crystal  space group  system  functional  remark  result  lab value
Ti3Ir3GeSi2  P-6  +1% biaxial strain in the (0001) plane  rSCAN  -  density of states within about 0.2 eV of the Fermi energy 0.728 states/eV per atom  -
Ga3PSb2  P3m1  at 1.5 GPa  PBE+rVV10L  -  atomic volume 26 Å3/atom  -
β-silver aluminum oxide  -  +2.4% biaxial strain in the (010) plane  DFT-LDA  -  computed band gap 0.8 eV  unstrained AgAlO2 (Pna21): band gap = 2.95 eV (powder)
germanium monoselenide  P6_3mc  -  SCAN  doubtful: it includes the strain energy of another functional's geometry  total energy with respect to the Pnma structure 131.9 meV per atom  -
Cr2HfAlN4  P2/m  -  DFT (PBE)  -  atomic volume 10 Å3/atom  -
Pd3Fe  Pm-3m  on the lattice of Ni3Fe  AM05  -  magnetic moment per atom 0.9 μB/atom  unstrained Pd3Fe (phase not stated): saturation moment per atom = 1.09 μB (atomically ordered, extrapolated to 0 K and infinite field, magnetic induction)
PbNaO2  P4/mmm  -  SevenNet-0 (machine-learned potential)  without LO-TO splitting  ω_max(Γ) 368 cm⁻¹  -
Gd2Mn2Al  Cmce  -  PBE+U  -  maximum local spin moment 7.130 μ_B  -
AlCu3  Pmm2  on the lattice of NiCu3  RPBE  doubtful  mean Fermi velocity ⟨vF⟩ 8.112 10⁵ m/s  -
KAgVO3  Cmcm  -  DFT (r2SCAN)  -  maximum local spin moment 1.040 μ_B  -
NiCu3  R-3m  -2% biaxial strain in the (0001) plane  DFT-LDA  -  atomic volume 10 Å3/atom  -
HfTa3  Cmmm  -1.5% uniaxial strain along [001]  DFT (PBEsol)  -  first-shell Ta bond distance (max.) 3.394 Å; mean lateral strain ε_lat 0.565 %  -
Fe6PtNi  P4/mmm  -0.75% biaxial strain in the (110) plane  EAM (force field)  doubtful: it relaxed to a cell whose proportions differ from the given one's by over 8%  strain energy Es 0.748 meV per atom; average in-plane normal stress (+ tensile, − compressive) -1.389 GPa  -
K2SnBr3I3  Fmm2  -  PET-MAD-S 1.6 (machine-learned potential)  -  lowest zone-centre optic mode frequency (negative when imaginary) -39.01 cm⁻¹  -
Mn3Fe3Ge2  P-6m2  -3% uniaxial strain along [0001]  CHGNet 0.3.0 (machine-learned potential)  -  atomic volume 12 Å3/atom  -
manganese(II) tungstate  P2/c  spins ferromagnetic  PBE+U  -  magnetic moment per atom 0.8 μB/atom  -
AgLuS2  R-3m  -  PET-MAD-S 1.6 (machine-learned potential)  without LO-TO splitting  ω_max(Γ) 281 cm⁻¹  -
FeCoPt  Imm2  +2% uniaxial strain along [010]  RPBE  -  magnetic moment per atom 1.6 μB/atom  -
palladium disulfide  Pbca  -  DFT-LDA  -  atomic volume 18 Å3/atom  volume = 18.99 Å³/atom (diffraction)
RhIrO4  Cmmm  at 12 GPa  DFT (PBEsol)  -  cell parameter a 6.200 Å; lattice parameter b 6.240 Å; unit cell dimension c 3.096 Å; density 9.957 g/cm3; average nearest-neighbour interatomic distance 1.916 Å; minimum first-shell distance around Ir 1.900 Å  -
ZrMoS4  P-6m2  -  PBE+D3(BJ)  -  ΔEf -1.2 eV per atom  -
V2RhPd2Ga  P-3m1  -  DFT (PBE)  -  cell parameter a 4.290 Å; unit cell dimension c 11.00 Å  -
PbZnSe2  P3m1  -  DFT-LDA  without LO-TO splitting  ω_max(Γ) 228 cm⁻¹  -
ordered Ba1.5Sr0.5ZrNbO6  I4mm  -  DFT (PBE)  -  density of states within about 0.4 eV of the Fermi energy 0.195 states/eV per atom  -